* BaCu₂O₂ [I4₁/amd]: PBEsol volume 16.0 Å³/atom; vs measured: volume = 16.48 Å³/atom (diffraction)